Within r²SCAN+U, NaMg₄V₃O₁₂ (space group I4̄2d) is found to have an average volume per atom of 11 Å3/atom. Measurements on it find a volume of 11.45 Å³/atom (diffraction).
Within r²SCAN, Sr₃InP₃ (space group Pnma) is found to have an average volume per atom of 28 Å3/atom. Experiment gives it a volume of 27.47 Å³/atom (diffraction).
Within r²SCAN, Ti₂TaSi₆ (space group C222) is found to have an average volume per atom of 14 Å3/atom.
Zr₇N₈ (space group P1̄) was studied in GGA-PBEsol, where its average volume per atom equals 12 Å3/atom.
Cd₈Be₈O₁₅S (space group C2) was studied in r²SCANh, where its average volume per atom equals 11 Å3/atom.
NaTa₃O₈ (space group Ibam) was studied in r²SCAN, where its average volume per atom equals 11 Å3/atom. When it is measured, the volume is 11.05 Å³/atom (diffraction).
Ca₂Ni₁₂Si₇ (space group P6̄) was studied in r²SCAN, where its average volume per atom equals 13 Å3/atom.
Within GGA-PBEsol, HfZr₂C₂ (space group C2/m) is found to have an average volume per atom of 15 Å3/atom.